DFT results

* NaAcPo2 [R-3m, rhombohedral], (11-20) face, 9.6-Å-thick slab: MGGAC E_vac − E_VBM 4.78 eV
* MgLuAlO4 [R3m, rhombohedral], (11-20) face, 5.0-Å-thick slab: PBEsol E_vac − E_VBM 5.25 eV
* HgTl2SnI4 [C2/m, monoclinic], (010) face, 11.6-Å-thick slab: TASK E_vac − E_VBM 5.49 eV
* Pb4S3Se [P21/m], (100) surface, 7.9 Å film: LDA E_vac − E_VBM 4.84 eV
* Tl2SeI4 [I4/mmm], (101) surface, 11.7 Å film: r2SCAN E_vac − E_VBM 5.51 eV
* LaAgOSe [P4/nmm, tetragonal], (101) face, 11.2-Å-thick slab: HSE06 E_vac − E_VBM 3.48 eV
* Cs3Au2Br [P4/mmm], (110) surface, 11.9 Å film: r2SCAN E_vac − E_VBM 4.05 eV
* LiTlSe2 [I-42d, tetragonal], (110) face, 8.4-Å-thick slab: HSE06 E_vac − E_VBM 6.49 eV
* WTiO4 [I41md, tetragonal], (110) face, 4.7-Å-thick slab: HSE12 E_vac − E_VBM 5.12 eV
* ordered Ga0.5Al0.5Se0.5S0.5 [P3m1, trigonal], atomically thin sheet, 4L: rVV10 (remark: doubtful) E_vac − E_VBM 4.26 eV
* Pb4O2SBr2 [C2/m, monoclinic], atomically thin sheet, 1 monolayer: HSE12+SOC E_vac − E_VBM 6.07 eV
* Bi3InS6 [P21/m, monoclinic], (010) face, 8.0-Å-thick slab: LDA E_vac − E_VBM 5.56 eV
* MnSn2O2Cl2, point defect Te(Cl) in a sheet, on 1 of 10 sublattice sites: HSE06 (remark: not the ground state) E_vac − E_VBM 5.50 eV
* SrSnO3 [R-3c, rhombohedral], (11-20) face, 11.5-Å-thick slab: r2SCAN E_vac − E_VBM 6.44 eV [experiment: SrSnO3 (Pnma): ionisation energy = 7.923 eV (film, 11 nm, in situ UPS)]
* CsAgBr2, film with its surfaces parallel to the (100) planes, thickness ~10 Å, Au replacing the outermost Ag atoms: LDA E_vac − E_VBM 5.79 eV
* BaMgF4 [Cmcm, orthorhombic], (010) face, 21.6-Å-thick slab: r2SCAN E_vac − E_VBM 8.73 eV
* CaAuAs [P63mc, hexagonal], (11-20) face, 8.8-Å-thick slab: HSE06 E_vac − E_VBM 4.47 eV
* Be2Nd2SiO7 [P-421m], (100) surface, 3.7 Å film: HSE06 E_vac − E_VBM 6.56 eV
* CaTl2I4 [C2/m, monoclinic], (100) face, 13.0-Å-thick slab: HSE06 (remark: doubtful: the cells may differ in a second way, such as a distortion that only some of them made, so their differences needn't come from the stated change) E_vac − E_VBM 6.37 eV
* CdInPS [R3m, rhombohedral], (11-20) face, 4.1-Å-thick slab: TASK E_vac − E_VBM 5.95 eV
* LuTeH [P-6m2], (11-20) surface, 9.6 Å film: SCAN+rVV10 E_vac − E_VBM 5.02 eV
* Te2As2Se [R-3m], sheet, 1 layer: HSE06+D3 E_vac − E_VBM 5.11 eV
* ordered MgGe0.5Si0.5O3 [P21/c, monoclinic], (010) face, 5.0-Å-thick slab: MS0 E_vac − E_VBM 6.23 eV
* HfSeHBr [R3m, rhombohedral], atomically thin sheet, 3L: HISS+SOC (remark: doubtful) E_vac − E_VBM 6.80 eV
* Pb4GeTe5 [I4, tetragonal], (110) face, 7.1-Å-thick slab: HSE06 E_vac − E_VBM 4.92 eV
* La2GeS5 [Pbam], (100) surface, 7.7 Å film: optB88-vdW E_vac − E_VBM 6.22 eV
* BeCd4Te5 [Imm2], (100) surface, 6.7 Å film: PBEsol E_vac − E_VBM 5.32 eV
* ordered PbSnSe0.5Te1.5 [C2/m, monoclinic], (010) face, 11.1-Å-thick slab: HISS E_vac − E_VBM 4.66 eV
* HfTiSnS6, sheet: PBEsol (remark: doubtful) E_vac − E_VBM 6.37 eV
* AlBAs2 [P-4m2, tetragonal], (100) face, 12.8-Å-thick slab: HSE06 E_vac − E_VBM 5.06 eV
* Ag2GeS2Se [Cmc21], (110) surface, 6.0 Å film: PBEsol E_vac − E_VBM 5.66 eV
* BaCoO3 [Cmcm], (100) surface, 8.5 Å film: HSE06 E_vac − E_VBM 6.18 eV